{"compound": "BiTeI", "space_group": "P3m1", "expt.": "electronic permittivity 19 (in the basal plane)", "method": "revPBE+D3", "electronic permittivity": 13.5}
{"compound": "Heusler Ru₂MnGe", "method": "RPBE", "remark": "in its own antiferromagnetic order", "magnetic moment [μB per atom]": 0.00}
{"compound": "corundum-type V₂O₃", "space_group": "R-3c, #167", "expt.": "bulk modulus 171 GPa (karelianite, isothermal, pressure derivative assumed 4, high-pressure XRD)", "method": "r2SCAN", "bulk modulus [GPa]": 198}
{"compound": "matlockite-type BaClF", "expt.": "bulk modulus 62 GPa", "method": "r2SCAN0", "bulk modulus [GPa]": 48}